Simulation summary

Compound; Symmetry; Theory; Remark; Result; experiment
AlAc3S6(131) slab; Cmc2_1; r²SCAN+rVV10; -; surface formation energy 0.75 J/m^2; -
In3Pd4; R-3; r²SCAN; -; heat of formation -0.56 eV per atom; -
Al4Y2Sr6O15; C2; HSE; -; calculated bandgap energy 5.73 eV; -
PtS2; P-3m1; HSE06+D3; without LO-TO splitting; highest-frequency Γ mode without LO–TO splitting 360 1/cm; PtS2 (P-3m1): highest zone-centre phonon = 343 cm⁻¹ (film, Raman)